Task: estimate the PBEsol result for SnCuRuSc (space group F-43m).
Answer: minimum optical phonon frequency ω_min at the Γ point (imaginary modes negative) 117.0 cm⁻¹

Q: What does r²SCAN give for MnPdRhFe (space group I-4m2) (under 3 GPa pressure) (remark: doubtful: it relaxed to a cell whose proportions differ from the given one's by over 8%)?
A: The volume is 13.8 Å3/atom.

Q: What does PBEsol give for Nb4Co3 (space group P6/mmm)?
A: The volume is 14.1 Å3/atom.

Task: estimate the PBEsol result for Pb5Zn3Se4Te4 (space group Cm).
Answer: direction-averaged hole mass m_h (harmonic mean) 0.456 m₀ and median ħω of optical transitions 3.058 eV

Task: estimate the LDA result for D019 Fe3Ga (space group P63/mmc) (spins parallel).
Answer: calculated band gap E_g 0.00 eV

Task: estimate the PBEsol result for Pt2PdSi4 (space group R-3m).
Answer: near-Fermi-level density of states (DOS, window half-width ≈ 0.2 eV) 0.332 states/eV per atom

Task: estimate the r²SCAN result for In3Al4As4Bi3 (space group R3m) (under 1 GPa pressure).
Answer: lattice parameter a 4.314 Å, cell parameter along the c axis 74.44 Å, calculated density 5.727 g/cm^3, mean nearest-neighbour distance 2.582 Å, shortest In–neighbor distance in the first coordination shell 2.634 Å and longest In bond length in the first coordination shell 2.900 Å

Q: What does r²SCAN give for Sr2AsBr (space group R-3m) (in the unit cell of Sr2AsCl)?
A: The Debye temperature derived from elastic moduli is 241.2 K.

Measurements on VTe2 (C2/m) at ambient pressure find a volume of 24.47 Å³/atom (diffraction).
Task: estimate the rev-vdW-DF2 result for VTe2 (space group P63mc) (at 1 GPa).
Answer: volume 24.4 Å3/atom

Task: estimate the PBEsol result for Ga2BNP2 (space group Cm) (remark: doubtful: the gap is so narrow that the bands may be inverted).
Answer: direction-averaged hole mass m_h (harmonic mean) 0.281 m₀

Task: estimate the r²SCAN result for In4Ir (space group Im-3m).
Answer: volume 24.3 Å3/atom

Q: What does PBEsol give for HgAu2SiS3Se (space group Cm)?
A: The ΔE_f is -0.20 eV per atom.

Q: What does rVV10 give for C10H14N4O3 (space group P-1)?
A: The longest H bond length in the first coordination shell is 1.092 Å.

Q: What does r²SCAN give for ZrSc4N5 (space group I4/m) (+1% biaxial strain parallel to (100), zero out-of-plane strain)?
A: The calculated band gap E_g is 0.00 eV.

Task: estimate the r2SCAN+rVV10 result for AlRhRu (space group Cmcm).
Answer: near-Fermi-level density of states (DOS, window half-width ≈ 0.2 eV) 0.946 states/eV per atom

Q: What does rev-vdW-DF2 give for Ag2Ca2STeF2 (space group P4mm)?
A: The minimum optical phonon frequency ω_min at the Γ point (imaginary modes negative) is 37.15 cm⁻¹.

Q: What does PBEsol give for Mn3NbTi2 (space group P4/mmm) (remark: doubtful: two programs disagree under PBEsol)?
A: The real part of the complex refractive index at 589 nm is 4.739 and the imaginary refractive index (589 nm) is 4.158.

Q: What does HSE06 give for Co3Sc4 (space group R-3m) (in the unit cell of Sc4Ir3)?
A: The near-Fermi-level density of states (DOS, window half-width ≈ 0.2 eV) is 0.606 states/eV per atom.

Q: What does r2SCAN+rVV10 give for ordered SnS1.5Se0.5 (space group C2/m) (biaxial ε_∥ = -1%, (001) plane)?
A: The calculated band gap E_g is 0.93 eV.

Task: estimate the TASK result for Li3PSSe3 (space group Cm).
Answer: direction-averaged hole mass m_h (harmonic mean) 1.106 m₀

Q: What does MS-PBEl give for In4GeO3 (space group I4/mmm) (remark: doubtful: it includes the strain energy of another functional's geometry)?
A: The ΔE_f is -0.51 eV per atom.

Q: What does r2SCAN+D3(BJ) give for COS (space group R3m) (under 2 GPa pressure)?
A: The minimum optical phonon frequency ω_min at the Γ point (imaginary modes negative) is 144.1 cm⁻¹.

Experiment gives unstrained Zn2SiO4 (willemite, R-3) a band gap of 5.4 eV.
Task: estimate the HSE06 result for Zn2SiO4-V (biaxial ε_∥ = -3.6%, (100) plane).
Answer: calculated direct band gap 4.667 eV

Q: What does r²SCAN give for Co6ZrSi6 (space group P6/mmm) ([1-100]–[0001] shear strain: +3.38%)?
A: The mean nearest-neighbour distance is 2.327 Å, the shortest Zr–neighbor distance in the first coordination shell is 2.573 Å and the longest Zr bond length in the first coordination shell is 3.118 Å.